Formula, Symmetry, System, Method, Remark, Theoretical minimum direct energy gap [eV], observed
ClKORb2, "Cmcm, orthorhombic", "(110)-oriented surface, d_slab = 15.8 Å", r2SCAN meta-GGA, -, 1.130, -
pyrite-type MgTe2, -, -, HSE06@PBE, -, 1.827, -
Cd2PbSeTe2, "Cm, monoclinic", "(010)-oriented surface, d_slab = 4.5 Å", HSE12s, -, 2.526, -
Ag2S2SnTe, "Cmc2_1, orthorhombic", "(100)-oriented surface, d_slab = 18.4 Å", HISS, -, 2.040, -
Ca4PbTe5, "I4/mmm, tetragonal", -, HISS, -, 1.869, -
KO3Ta, "C2/c, monoclinic", -, HSE06 hybrid DFT, -, 5.042, "KO3Ta (Pm-3m): smallest direct gap = 4.35 eV (single crystal, spectroscopic ellipsometry)"
TiSn4S8Se2, C2/m, "sheet, 1 layer", HSE06+D3(BJ), -, 1.569, -
BiFrPb, "Imm2, orthorhombic", "(010)-oriented surface, d_slab = 10.8 Å", HSE12, -, 1.087, -
AsKRb2, "P6_3/mmc, hexagonal", -, r2SCAN meta-GGA, -, 0.440, -
ScAuSnS2Se, Cmcm, "(010) surface, 21.0 Å film", HSE06 hybrid DFT, -, 1.869, -
InSnTe, R-3m, -, HSE06+D3(BJ), -, 0.281, -
Cd3SnSe4, I-42m, "(100) surface, 12.5 Å film", HISS, -, 1.306, -
BiSe2, "C2/m, monoclinic", -, HSE06+D3, -, 1.368, -
AsCuSr, -, "(11-20) film, thickness ≈ 8 Å, indices referred to the ordered cell, Sb substituted for the outermost As", HSE06 hybrid DFT, -, 0.330, -
CdO, -, "(110) film, slab thickness of about 11 Å", HSE03, -, 1.932, -
In4GaAs3Sb2, R3m, -, HSE12+SOC, doubtful: the gap is so narrow that the bands may be crossed or inverted, 0.104, -
CdO2Zn, "Pna2_1, orthorhombic", "(100)-oriented surface, d_slab = 14.7 Å", HISS, -, 2.430, -
O8P2W, "P-3m1, trigonal", "sheet, 2 layers thick", HSEsol, -, 2.877, -
LiNaO2, "P6_3/mmc, hexagonal", "(11-20)-oriented surface, d_slab = 8.2 Å", HSE06 hybrid DFT, -, 3.662, -
LiNaTe2Zn, "P3m1, trigonal", "(11-20)-oriented surface, d_slab = 8.8 Å", DFT-LDA, -, 1.709, -
AuAsO3, C2/m, "(100) surface, 4.8 Å film", HSE06 hybrid DFT, -, 2.396, -
BaBiHMg, "P3m1, trigonal", "(11-20)-oriented surface, d_slab = 4.8 Å", HISS, -, 1.898, -
Li2O, "P4_2/mnm, tetragonal", "(001)-oriented surface, d_slab = 9.2 Å", HSE06 hybrid DFT, -, 4.440, -
In2Ga2P3As, P3m1, "(11-20) surface, 10.1 Å film", HSE06 hybrid DFT, -, 1.940, -
Ba2O8Sn3, "C2/m, monoclinic", "(110)-oriented surface, d_slab = 17.1 Å", r2SCAN meta-GGA, -, 2.654, -
LaO4Sb, "I4_1/a, tetragonal", -, DFT (PBEsol), -, 2.717, -
CdSn3Se4, R-3m, "(10-10) surface, 4.8 Å film", r2SCAN meta-GGA, "doubtful: the cells may differ in a second way, such as a distortion that only some of them made, so their differences needn't come from the stated change", 0.637, -
Cd2CsKP2, "P-3m1, trigonal", -, DFT (PBEsol), -, 0.338, -
As2Ga4InSb3, "R3m, rhombohedral", "(11-20)-oriented surface, d_slab = 6.4 Å", DFT-LDA, -, 0.426, -
GaInPSb, "Cm, monoclinic", "(010)-oriented surface, d_slab = 10.6 Å", HSE06 hybrid DFT, -, 1.506, -
GaIn4P5, "I-4, tetragonal", -, DFT (PBEsol), -, 0.761, "Ga0.2In0.8P (alloy, F-43m): band gap = 1.54 eV (single crystal, 300 K, direct, absorption)"
BiPSr2Zn, "P2_1/m, monoclinic", -, DFT (PBEsol), -, 0.267, -